First-principles data

[r2SCAN+rVV10] Y4SnSbTe2 in P2/m: mean Y Bader volume = 17.2 Å^3, mean Sn Bader volume = 42.0 Å^3, mean Sb Bader volume = 41.9 Å^3, mean Te Bader volume = 42.0 Å^3
[r2SCAN] YCu2 in Imma: first-neighbor distance r(Cu–Cu) = 2.47 angstrom, shortest Y–Cu distance = 2.95 angstrom
[r2SCAN] LiLuPtPb in F-43m: mean atomic volume = 19 Å3/atom
[r2SCAN] NaLa2AlS5 in Cmc21: electron effective mass m* = 0.79 m_e
[r2SCAN] PtAg4 in C2/m: CIE L* = 83, CIE a* = 1, b* = 8, metric chroma C*ab = 8
[r2SCAN+rVV10] Rb2Pt2RhS4 in Fmmm: ΔEf = -0.8 eV per atom
[r2SCAN] Mg2MnReN4 in I-42m: net magnetization = 0.5 μB per atom
[r2SCAN+U] AgFeMo2O8 in C2/c: ΔE_hull = 8 meV per atom, density ρ = 4.51 g cm⁻³
[r2SCAN] La2CuZn4Si3 in P-4m2: average Bader charge of La = 1.48 e, average Bader charge of Cu = -0.38 e, average Bader charge of Zn = -0.07 e, average Bader charge of Si = -0.76 e
[r2SCAN+rVV10] LaYAg2Sb4 in P4mm: real part of the dielectric function at 633 nm = 6.4, imaginary part of the dielectric function at 633 nm = 14
[r2SCAN] Sc2VRu5Si2 in P4/mbm: shortest Ru–Si distance = 2.34 angstrom, shortest V–Ru distance = 2.59 angstrom, shortest Sc–Si distance = 2.73 angstrom
[r2SCAN] TaNi5Cu2 in I4/mmm: ΔEf = -0.1 eV per atom
[r2SCAN+rVV10] gamma-indium(III) sulfide: compression modulus = 41 GPa; vs measured: In2S3 (I41/amd): bulk modulus 57 GPa (powder, 300 K, synchrotron X-ray diffraction in a diamond anvil cell)
[r2SCAN] LaNiCu4 in P-6m2: intensity reflection coefficient at 450 nm = 49 %, intensity reflection coefficient at 550 nm = 60 %, intensity reflection coefficient at 633 nm = 63 %, intensity reflection coefficient at 650 nm = 63 %
[r2SCAN] Sr2CoPtN in P4/mmm: Sr 4d partial density of states at the Fermi level per eV per Sr atom = 0.021, Co 3d partial density of states at the Fermi level per eV per Co atom = 0.047, Pt 5d partial density of states at the Fermi level per eV per Pt atom = 0.052, N 2p partial density of states at the Fermi level per eV per N atom = 0.002
[r2SCAN+rVV10 shifted to the HSE06 gap] Hg2CdF8 in P-1: calculated energy difference ΔE (absorption onset minus band gap) = 0.19 eV, energy at which direct absorption first reaches 10 per micrometre = 2.10 eV, direct contribution to the absorption coefficient at 589 nm = 11 per μm, η_max of an ideal 0.5 μm thick solar cell (direct transitions only) = 16.9 %
[HSE06] RbSrZnCl5 in C2/c: calculated electronic band gap = 6.2 eV
[r2SCAN+rVV10] YBi2Cu2O4S2 in I4/mmm: single-crystal elastic constant C11 = 174 GPa, single-crystal elastic constant C12 = 88.8 GPa, single-crystal elastic constant C13 = 41.6 GPa, single-crystal elastic constant C33 = 101 GPa, single-crystal elastic constant C44 = 34.7 GPa, single-crystal elastic constant C66 = 75.4 GPa
[r2SCAN] TaNbO5 in Pnma: G = 40.8 GPa, tensile modulus = 109 GPa, Poisson's ratio σ = 0.33, density ρ = 4.70 g cm⁻³, B = 108 GPa, Ranganathan–Ostoja-Starzewski anisotropy index = 0.32
[r2SCAN+U] BaPuV2O8 in C2/m: absolute value of eQV_zz/h at the vanadium nucleus = 3.15 MHz, highest V NQR frequency = 0.632 MHz
[r2SCAN] Mg2TiFeRh4 in P4/mmm: logarithmic derivative of the magnetic moment with respect to volume = 0.57, B = 175 GPa
[r2SCAN+rVV10] C4H3ClO4 in P21/c: ΔEf = -0.7 eV per atom
[r2SCAN] Ba2MgAu7 in P-4m2: principal EFG component Vzz at the Ba site = 3.53 ×10²¹ V/m², EFG asymmetry parameter η at the Ba site = 0.21, absolute value of eQV_zz/h at the barium nucleus = 20.1 MHz, highest Ba NQR frequency = 10.1 MHz, principal EFG component Vzz at the Mg site = 0.42 ×10²¹ V/m², EFG asymmetry parameter η at the Mg site = 0.00
[r2SCAN+U shifted to the HSE06 gap] SrCa7Mn7TiO24 in R3m: refractive index in the long-wavelength limit = 2.49, optical dielectric constant = 6.22, real part of the complex refractive index at 589 nm = 2.75, birefringence Δn at long wavelengths = 0.001, Δn at 589 nm = 0.002, energy at which direct absorption first reaches 1 per micrometre = 2.58 eV
[r2SCAN+rVV10] C6H12N2S4 in C2/m: mean C Bader volume = 9.8 Å^3, mean H Bader volume = 6.0 Å^3, mean N Bader volume = 14.5 Å^3, mean S Bader volume = 24.8 Å^3
[r2SCAN+rVV10] Ba2ZnSnN in P21/m: principal EFG component Vzz at the Zn site = -13.2 ×10²¹ V/m², EFG asymmetry parameter η at the Zn site = 0.62, absolute value of eQV_zz/h at the zinc nucleus = 39.0 MHz, highest Zn NQR frequency = 11.0 MHz, principal EFG component Vzz at the Sn site = 23.4 ×10²¹ V/m², EFG asymmetry parameter η at the Sn site = 0.52
[r2SCAN+rVV10 shifted to the HSE06 gap] BaGe2As2 in P42mc: calculated energy difference ΔE (absorption onset minus band gap) = 0.87 eV, energy at which direct absorption first reaches 10 per micrometre = 1.79 eV, direct contribution to the absorption coefficient at 589 nm = 17 per μm, η_max of an ideal 0.5 μm thick solar cell (direct transitions only) = 11.2 %
[r2SCAN+rVV10] BaAg2SiTe2Se2 in Fmm2: ΔE_hull = 45 meV per atom, cohesive energy = 3.73 eV per atom, density ρ = 5.78 g cm⁻³, energy of formation including the spin-orbit interaction = -0.749 eV per atom
[r2SCAN] Tl2VSe2F in P21/m: Curie point Tc = 315 K, T_ord (mean field) = 860 K, TCW = 860 K, magnon bandwidth = 347 meV, spin-wave stiffness = 115 meV Å², A_exch = 0.67 pJ/m
[r2SCAN+rVV10] TlAtBr2 in R-3m: energy separation between the two highest valence bands = 0.00 eV
[r2SCAN+rVV10 shifted to the HSE06 gap] BrF4·2HF in Pc: refractive index in the long-wavelength limit = 1.60, optical dielectric constant = 2.56, real part of the complex refractive index at 589 nm = 1.64, birefringence Δn at long wavelengths = 0.189, Δn at 589 nm = 0.207, energy at which direct absorption first reaches 1 per micrometre = 2.68 eV
[r2SCAN] ZrIr5Al4 in P4/mmm: mean Zr Bader volume = 12.5 Å^3, mean Ir Bader volume = 22.6 Å^3, mean Al Bader volume = 4.2 Å^3